Calculated properties

With r²SCAN+rVV10, we obtain for anti-CdI2-type Ag₂O a DOS at the Fermi level of 0.621 states/eV per atom and an avg. Fermi velocity vF of 3.822 10⁵ m/s.

With vdW-DF2, we obtain for Al₅GaSb₆ (space group Cm) a computed lowest direct bandgap of 0.840 eV.

With r2SCAN, we obtain for Sn3Ge2SiN8 (space group Imm2) a cell parameter a of 6.047 Å, a cell parameter along the b axis of 6.109 Å and a lattice parameter c of 8.567 Å.

With r2SCAN, we obtain for the (100) surface plane of TiGeSi (space group C2/c) (10.6 Å film) a specific surface energy of 1.7 J m-2.

Calculations on a sheet of Hf2TiS6 (space group C2/m) (1 layer) with PBE+D3(BJ) yield a CBM effective mass of 0.54 m_e.

Calculations on SrAu5 (space group P6/mmm) with LDA (remark: doubtful: the k-mesh, or the interpolation on it, may be too coarse) yield a volume per atom of 20 Å^3/atom. In experiments on it, the volume is 21.10 Å³/atom (diffraction).

With revPBE, we obtain for the (110) surface plane of TiPtSi (space group F4̄3m) (10.4 Å film) a valence band maximum below the vacuum level of 4.1 eV.

Calculations on the W_{Nb} defect in NbMoN₂ (space group P6̄m2) (1 in 8) with PBEsol yield a DOS near EF (about ±0.4 eV) of 0.421 states/eV per atom.

With HSE06@PBE, we obtain for ordered AlTa₀.₂₅Nb₀.₇₅O₄ (space group Immm) a computed bandgap of 3.5 eV.

With HSE06@PBE, we obtain for the (100) surface plane of Bi₂Se₃ (space group Pnma) (11.7 Å film) a valence band maximum below the vacuum level of 5.6 eV.

Calculations on the neutral v_{Mn} defect in spinel MnCr₂S₄ (space group Fd3̄m) (28-atom cell) with PBE (remark: not the ground state) yield a total spin magnetic moment of the cell of 37 μ_B and a maximum local spin moment of 3.986 μ_B.

Calculations on the (110) surface of B2 ScRu (space group Pm-3m) (4.5 Å film) with PW91 (remark: doubtful: it includes the strain energy of another functional's geometry) yield a specific surface energy of 1.8 J m-2.